First-principles data

Compound	Symmetry	System	Functional	Remark	Result	lab value
ZnCrTe2	Pmmm	-	PBE	not the ground state	N(E) within ~0.4 eV of EF 0.544 states/eV per atom; maximum site-projected spin moment 3.977 Bohr magnetons	-
Te3O4	Pmmm	at 8 GPa	r²SCAN+D3(BJ)-ATM	-	V/N 18.9 A^3/atom	-
HfSiO₄	F-43m	(111)-plane biaxial strain: +1%	PBEsol	-	theoretical direct gap Eg,dir 5.037 eV	-
bcc Nb	-	(001)-plane biaxial strain: +2%	PBE	-	N(E) within ~0.2 eV of EF 1.578 states/eV per atom; average vF 5.267 10⁵ m/s; average in-plane stress (tensile positive) 3.890 GPa	-
barium strontium titanium oxide (BaSrTi₂O₆)	Pm	uniaxial [010] strain of +2.25%, laterally clamped	PBEsol	doubtful: the cells may differ in a second way, such as a distortion that only some of them made, so their differences needn't come from the stated change	nearest-neighbor distance averaged over all atoms 2.083 angstrom; distance from titanium to the closest atom in its first coordination shell 1.867 angstrom; maximum first-shell bond length around titanium 2.115 angstrom	-
rutile VO2	P42/mnm	+2.4% biaxial strain in the (001) plane	PBEsol	-	a 4.649 angstrom; lattice parameter c 2.759 angstrom; density 4.620 g/cm^3; nearest-neighbor distance averaged over all atoms 1.909 angstrom; distance from vanadium to the closest atom in its first coordination shell 1.909 angstrom; maximum first-shell bond length around vanadium 1.968 angstrom	unstrained VO2 (C4 (rutile type), P42/mnm): density = 4.65 g/cm³; unstrained VO2 (rutile, P42/mnm): a = 4.54 Å (X-ray diffraction)
rutile (TiO₂)	-	uniaxial [001] strain of -2.4%, laterally clamped	GFN1-xTB (tight binding)	-	theoretical band gap 1.53 eV	unstrained TiO2 (rutile, P42/mnm): band gap = 3.02 eV (indirect)
cadmium aluminum indium telluride (CdAlInTe₄)	I-4	P = 1 GPa	PBE	-	V/N 34.1 A^3/atom	-
ordered Si₀.₅Ge₀.₅	Imm2	-	PBE	-	elastic Debye temperature θD 391.1 K	-
copper gallium thallium sulfide (Cu₂GaTlS₄)	I-4	-	MACE-MPA-0+D3(BJ) (machine-learned potential)	without LO-TO splitting	ω_max(Γ) 319 cm⁻¹	-
AuBiPI	R3m	-	HSE06	-	theoretical band gap 0.00 eV	-
strontium copper cobalt nitride (Sr₄CuCoN₄)	C2/m	-	r2SCAN	-	a 13.11 angstrom; b-axis length 3.833 angstrom; lattice parameter c 7.605 angstrom; density 4.814 g/cm^3; nearest-neighbor distance averaged over all atoms 2.086 angstrom; lattice angle β of the conventional cell 107.3 degrees	-
rutile SnO₂	P4₂/mnm	-	PBEsol	-	lowest zone-centre optic mode frequency (negative when imaginary) 103.1 cm⁻¹	-
tantalum tungsten nitride (TaW₂N₃)	R32	(0001)-plane biaxial strain: +1%	r2SCAN	-	out-of-plane strain normal to (0001) -0.652 %	-
cubic perovskite BaBiO₃	-	-	PBEsol	-	V/N 16.5 A^3/atom	BaBiO3 (C2/m): volume = 16.35 Å³/atom (diffraction)
Ag-Au-Sn compound Ag₂AuSn	Fm-3m	in the unit cell of Ag₂NiSn	AM05	-	N(E) within ~0.2 eV of EF 0.227 states/eV per atom; average vF 11.99 10⁵ m/s	-
Cu₆AsPO₈	P23	-	PBEsol	-	V/N 10.9 A^3/atom	-
thallium manganese iron fluoride (TlMnFeF₆)	C2/c	-	r2SCAN	-	maximum site-projected spin moment 4.570 Bohr magnetons	-
ordered Na₀.₅Li₀.₅S	P6₃/mmc	-	SevenNet-l3i5+D3(BJ) (machine-learned potential)	-	ΔEf -1.03 eV per atom	-
fluorite-type MgF₂	-	-	r²SCAN+rVV10	-	V/N 9.7 A^3/atom	MgF2 (P42/mnm): volume = 10.87 Å³/atom (diffraction)
zirconium titanium nitride (ZrTi₅N₆)	C2/m	uniaxial strain ε = +0.5% along [100]	LDA	-	N(E) within ~0.4 eV of EF 0.410 states/eV per atom	-
tantalum niobium vanadium nitride (TaNbVN₃)	P-6	-	PET-MAD-S 1.6 (machine-learned potential)	-	C44 160.3 GPa; polycrystalline Poisson's ratio ν (Hill average) 0.249; longitudinal sound speed in the polycrystalline material 7.079 km s⁻¹; transverse sound velocity vt of the polycrystalline aggregate 4.091 km s⁻¹; elastic Debye temperature θD 612.5 K	-
4H-Ge	P63/mmc	+1.5% biaxial strain in the (10-10) plane	GFN1-xTB (tight binding)	-	V/N 24.8 A^3/atom	unstrained Ge (Fd-3m): volume = 22.64 Å³/atom (298 K, diffraction)
lanthanum bismuth aluminum oxide (LaBiAl₂O₆)	I-42m	uniaxial strain ε = -1% along [001]	r2SCAN	doubtful	mh* (harmonic average over directions) 1.352 m0	-
Pd	Im-3m	-	PBE	-	density 11.45 g/cm^3; nearest-neighbor distance averaged over all atoms 2.717 angstrom; a 3.137 angstrom; shortest interatomic distance involving Pd 2.717 angstrom	Pd (phase not stated): density = 12100 kg/m³ (100 K)
Fe-Co-Ni compound Fe₂Co₃Ni₃	P4mm	(001)-plane biaxial strain: +1.5%	MACE-MPA-0 (machine-learned potential)	-	V/N 11.4 A^3/atom	-
manganese zirconium tungsten oxide (Mn₂ZrWO₈)	Amm2	-	PBE	-	magnetic moment 0.67 μB/atom	-
Na₂Si₂O₅	P4/mmm	-	HSEsol	-	theoretical band gap 2.79 eV	-
FePb2TaS6	Fm-3m	-	PBE	-	ΔEf -0.34 eV per atom	-
ordered Ge₀.₂₅Si₀.₇₅O₂	C2	uniaxial strain ε = -0.8% along [100]	PET-OMat-S+D3(BJ) (machine-learned potential)	-	V/N 13.9 A^3/atom	-
wurtzite CdTe	-	starting from the wurtzite structure	PBEsol+D3(BJ)	-	V/N 33.2 A^3/atom	CdTe (F-43m): volume = 34.01 Å³/atom (diffraction)
BiSbSe₂	P3m1	-	PET-OMat-S+D3(BJ) (machine-learned potential)	-	ΔEf -0.29 eV per atom	-